Calculated properties

tetragonal Ga2AgLiSe4 (I-42m) / BEEF-vdW / average electron effective mass: 0.14 mₑ
cubic TiCu3LiTe4 (P-43m), +4.5% biaxial strain in the (111) plane, other dimensions held / rSCAN / calculated energy gap: 1.18 eV; vs experiment: unstrained TiCu3LiTe4 (P-43m): band gap 1.34 eV (powder, diffuse reflectance)
orthorhombic TlAl2Mn3Ti6 (Cmmm) / r²SCAN / calculated energy gap: 0.00 eV
YAsV2O8 (I-4m2) / LDA / E_form: -2.59 eV per atom